Computed values

When unstrained BeO (P63mc) is measured, the volume is 6.90 Å³/atom (diffraction). With HSE06, we obtain for bromellite (BeO) (uniaxial strain ε = -3.6% along [11̄00]) a volume of 6.7 A^3/atom. Calculations on Pt₂Al₃ in P3̄m1 (uniaxial strain ε = -2.4% along [0001]) with MEAM (force field) yield a volume of 16.0 A^3/atom. With HSE06, we obtain for ordered Hf₀.₅Ti₀.₅Nb₀.₅Ta₀.₅C₂ in P1̄ (biaxially strained by -2.4% in the (100) plane) a volume of 10.7 A^3/atom. Calculations on NiRu₇ in P6̄m2 with PET-OMAD-S (machine-learned potential) yield a volume of 13.0 A^3/atom. Calculations on Sr₂Zr₃O₈ in C2/m with PBEsol yield a volume of 15.2 A^3/atom. Experiment gives C16H8F6O6S2 (P-1) at ambient pressure a volume of 11.34 Å³/atom (100 K, diffraction). Calculations on C₁₆H₈F₆O₆S₂ in P1̄ (at a pressure of 0.5 GPa) with rVV10 yield a volume of 10.7 A^3/atom. Experiment gives LaCoGe (P4/nmm) a volume of 20.60 Å³/atom (diffraction). Calculations on LaCoGe in I4₁md with r²SCAN yield a volume of 20.9 A^3/atom. Calculations on Ru₂CoNiSi₄ in Cmmm (biaxially strained by +0.5% in the (010) plane) with r²SCAN yield a volume of 11.7 A^3/atom. In the lab, LaAlGe (I41md) shows a volume of 23.23 Å³/atom (diffraction). Calculations on LaAlGe in P6̄m2 with r²SCAN yield a volume of 23.6 A^3/atom. Experimentally, C4H5BrN2O (P-1) has a volume of 11.53 Å³/atom (293 K, diffraction). With PET-MAD-S 1.6+D3(BJ) (machine-learned potential), we obtain for C₄H₅BrN₂O in P1̄ a volume of 10.8 A^3/atom. Calculations on FeMn₂Te₄ in C2/m with PBEsol yield a volume of 20.8 A^3/atom. With PBEsol, we obtain for Ti₃VTe₆ in R3̄ a volume of 23.4 A^3/atom.